| formula | symmetry | system | method | mean atomic volume [Å³/atom] | experiment |
|---|---|---|---|---|---|
| Ti5Ni6Al | Immm | - | MACE-MPA-0 (machine-learned potential) | 13.5 | - |
| HfNi6Ge6 | P6/mmm | - | r²SCAN | 13.2 | - |
| CoPd2 | Immm | - | GGA-PBEsol | 13.4 | - |
| Sc4ZrFe5 | P4/mmm | at 6 GPa | PET-OMat-S (machine-learned potential) | 14.7 | - |
| SrSnS3 | Cmcm | - | r2SCAN+SOC | 23.1 | - |
| SrCaMo2O8 | I-4 | - | GGA-PBEsol | 13.6 | - |
| La2Ni2O7 | Fd-3m | - | r²SCAN | 12.1 | - |
| La3O8 | P-62m | - | HSE06 | 18.1 | - |
| Ti15Ru | Pm-3m | - | GGA-PBEsol | 16.2 | - |
| Ga5NSb4 | Imm2 | - | PET-OMat-S (machine-learned potential) | 25.5 | - |
| MnFe3Co2Ni4 | Pmm2 | - | r²SCAN | 11.4 | - |
| In4AlNSb4 | R3m | - | r²SCAN | 30.2 | - |
| AgAl3As2Se2 | P-4m2 | - | HSE06 | 23.8 | - |
| MgHg2WN4 | I-42m | - | r²SCAN | 15.0 | - |
| WPt4Cu3 | I4/mmm | - | r²SCAN | 14.0 | - |
| LiLuO2 | I41/amd | biaxially strained by +0.75% in the (110) plane | GGA-PBEsol | 11.9 | - |
| Ba2MnTeO6 | P4/mmm | P4/mmm order with 33% unlike pairs | r²SCAN | 13.9 | Ba2MnTeO6 (Fm-3m): volume = 13.84 Å³/atom (100 K, diffraction) |
| NbCo4Ge3 | I4/mmm | - | GGA-PBEsol | 12.2 | - |
| CaSmPd2As2 | P-3m1 | - | PET-OMat-S (machine-learned potential) | 21.6 | - |
| CaCuCl4 | I4/mcm | - | r²SCAN | 22.9 | - |
| CsMg4SbP2 | P4/mmm | - | MACE-MPA-0+D3(BJ) (machine-learned potential) | 26.7 | - |
| ordered Cu2ZnSn0.5Ge0.5Se4 | C2 | under 1 GPa pressure | vdW-DF2 | 25.2 | - |
| CBrN | I4mm | under 4 GPa pressure | rVV10 | 19.7 | - |
| Al6Si5 | R-3c | - | GGA-PBEsol | 19.1 | - |
| CoNi3Au2Sn8 | Pm | - | r²SCAN | 19.6 | - |
| Ca2CrSbO6 | C2/m | ferromagnetic alignment | WC | 11.6 | - |
| Sr4AuHg3 | Pmm2 | - | HSE12 | 33.5 | - |
| V4CrNi3 | P4/mmm | - | GGA-PBEsol | 11.8 | - |
| BaMg2Ag3 | P4/mmm | - | r²SCAN | 22.3 | - |
| Rb4LiI5 | Immm | - | r²SCAN | 45.9 | - |
| Ti4ZrSe10 | P-3m1 | - | optPBE-vdW | 23.6 | - |
| Co2AgCuAl6 | P3m1 | - | GGA-PBEsol | 14.6 | - |